Simulation summary

[HSE06] In4SnO8 (indium tin oxide) in C2/m: cell volume per atom = 14.4 Å^3/atom
[r²SCAN] Ca6ThO8 (calcium thorium oxide) in Fm-3m: cell volume per atom = 15.5 Å^3/atom
[r²SCAN] Ni3Se8 in R-3: cell volume per atom = 19.4 Å^3/atom
[r²SCAN] antiperovskite lithium oxybromide in Pm-3m: cell volume per atom = 12.4 Å^3/atom; vs expt.: volume = 13.35 Å³/atom (diffraction)
[r²SCAN] Mg3Nb2O8 in C2/m: cell volume per atom = 11.8 Å^3/atom
[r2SCAN+rVV10] Sr2LaBeO5 (strontium lanthanum beryllium oxide) in Pnma: cell volume per atom = 13.2 Å^3/atom
[r2SCAN+rVV10] monoclinic Sr2CaWO6: cell volume per atom = 13.7 Å^3/atom; vs expt.: volume = 13.84 Å³/atom (293 K, diffraction)
[r2SCAN+rVV10] Ag2SnTe2S in Cmc21: cell volume per atom = 29.6 Å^3/atom
[r²SCAN] YAG (YAG): cell volume per atom = 10.8 Å^3/atom; vs expt.: volume = 10.77 Å³/atom (293 K, diffraction)
[HSE06] Ruddlesden-Popper Sr2TiO4 in I4/mmm: cell volume per atom = 13.5 Å^3/atom; vs expt.: volume = 13.58 Å³/atom (diffraction)
[r2SCAN+rVV10] Hf2TiO6 (hafnium titanium oxide) in P42/mnm: cell volume per atom = 11.7 Å^3/atom
[r2SCAN+U] Ca2MnSbO6 in C2/m: cell volume per atom = 11.9 Å^3/atom